Simulation summary

According to EAM (force field), Cu5NiTi4 (space group P4/mmm) has a polycrystalline shear modulus in the Voigt-Reuss-Hill approximation of 33.32 GPa, a Young's modulus (Voigt–Reuss–Hill average) of 91.14 GPa, a C11 of 123.2 GPa, a C12 of 114.2 GPa, a C13 of 107.9 GPa and a C33 of 125.0 GPa. Experimentally, Si (Fd-3m) has a shear modulus of 64.1 GPa, a Poisson's ratio of 0.223 (isotropic average of measured elastic constants), a microindentation hardness of 11.28 GPa and a longitudinal speed of sound of 9 km/s (293 K). Experimentally, Si (diamond, Fd-3m) has a Young's modulus of 169 GPa (298 K, in the (111) plane). At the Tersoff (force field) level, BC8 Si shows a polycrystalline shear modulus in the Voigt-Reuss-Hill approximation of 41.74 GPa, a Young's modulus (Voigt–Reuss–Hill average) of 109.3 GPa, a relative energy vs. the Cmcm polymorph of 48.28 meV/atom, a VRH Poisson's ratio of 0.310, a calculated Vickers hardness (empirical relation) of 6.303 GPa and a polycrystalline longitudinal sound velocity of 7.717 km/s. According to PET-OMAD-S (machine-learned potential), ordered Sc0.6In0.4N (space group I4/mmm) has a polycrystalline shear modulus in the Voigt-Reuss-Hill approximation of 119.8 GPa, a Young's modulus (Voigt–Reuss–Hill average) of 296.1 GPa, a C11 of 376.2 GPa, a C12 of 75.67 GPa, a C13 of 118.4 GPa and a C33 of 303.7 GPa. When Na0.5K0.5NbO3 (alloy, Amm2) is measured, the Young's modulus is 102 GPa (298 K, poled ceramic, constant field). When Na0.5K0.5NbO3 (alloy, Amm2) is measured, the shear modulus is 47.2 GPa (resonant ultrasound spectroscopy). According to SevenNet-l3i5 (machine-learned potential), ordered Na0.5K0.5NbO3 (space group R3) has a polycrystalline shear modulus in the Voigt-Reuss-Hill approximation of 22.16 GPa, a Young's modulus (Voigt–Reuss–Hill average) of 62.16 GPa, a C11 of 185.4 GPa, a C12 of 76.90 GPa, a C13 of 62.19 GPa and a C33 of 182.8 GPa. According to PET-MAD-S 1.6 (machine-learned potential), ordered Hf0.25Zr0.5Ti0.25N (space group Imm2) has a polycrystalline shear modulus in the Voigt-Reuss-Hill approximation of 171.3 GPa, a Young's modulus (Voigt–Reuss–Hill average) of 413.9 GPa, a VRH Poisson's ratio of 0.208, a polycrystalline longitudinal sound velocity of 7.377 km/s, a transverse wave speed cT in a polycrystalline solid of 4.480 km/s and a Debye temperature from elastic constants of 656.7 K. Experimentally, C (cubic, Fd-3m) has a shear modulus of 532.23 GPa (298 K, quasi-isotropic). Experimentally, C (diamond, Fd-3m) has a Young's modulus of 1200 GPa (natural diamond), a Poisson's ratio of 0.07 (298 K) and a Vickers hardness of 100 GPa (nominal value). According to PBEsol, BC8 C has a polycrystalline shear modulus in the Voigt-Reuss-Hill approximation of 533.1 GPa, a Young's modulus (Voigt–Reuss–Hill average) of 1114 GPa, a relative energy vs. the P63/mmc polymorph of 667.9 meV/atom, a VRH Poisson's ratio of 0.045 and a calculated Vickers hardness (empirical relation) of 80.49 GPa. Measurements on Ge (Fd-3m) find a shear modulus of 54.5 GPa (isotropic aggregate from single-crystal elastic data), a Young's modulus of 131.7 GPa (298 K), a C11 of 128.5 GPa (single crystal, 298 K, adiabatic), a C12 of 48 GPa (cubic, single crystal, 298 K), a C44 of 68.16 GPa and a Poisson's ratio of 0.28. According to Tersoff (force field), diamond-cubic Ge has a polycrystalline shear modulus in the Voigt-Reuss-Hill approximation of 57.92 GPa, a Young's modulus (Voigt–Reuss–Hill average) of 138.5 GPa, a C11 of 138.3 GPa, a C12 of 44.64 GPa, a C44 of 66.79 GPa and a VRH Poisson's ratio of 0.196. In the lab, AsGa (zincblende, F-43m) shows a shear modulus of 48.8 GPa (isotropic polycrystal average) and a Young's modulus of 120.4 GPa (isotropic polycrystal average). At the PBE level, AsGa (space group P4/mmm) shows a polycrystalline shear modulus in the Voigt-Reuss-Hill approximation of 14.79 GPa, a Young's modulus (Voigt–Reuss–Hill average) of 40.64 GPa, a C11 of 143.4 GPa, a C12 of 14.62 GPa, a C13 of 30.80 GPa and a C33 of 65.97 GPa.